First-principles data

HSE06 gives Ti4CuZn (P4/mmm) a C33 of 164.1 GPa, a C44 of 122.1 GPa, a ν (Hill average) of 0.256, a longitudinal sound velocity v_l (polycrystalline) of 6.339 km s⁻¹, a polycrystalline transverse sound velocity of 3.630 km s⁻¹ and an elastic-constant Debye temperature T_D of 479.2 K.
PBEsol gives V2Ni4Al3Ga3 (I4/mmm) a lowest zone-center optical phonon frequency (negative if imaginary) of 116.6 1/cm.
PET-OMAD-S+D3(BJ) (machine-learned potential) predicts that CdI2-type tin diselenide (remark: doubtful: it relaxed to a cell whose proportions differ from the given one's by over 8%) has a V/N of 23.3 Å^3/atom. Measurements on SnSe2 (P-3m1) find a volume of 25.73 Å³/atom (diffraction).
PBEsol gives Zr2InAs (Cm) a V/N of 21.8 Å^3/atom.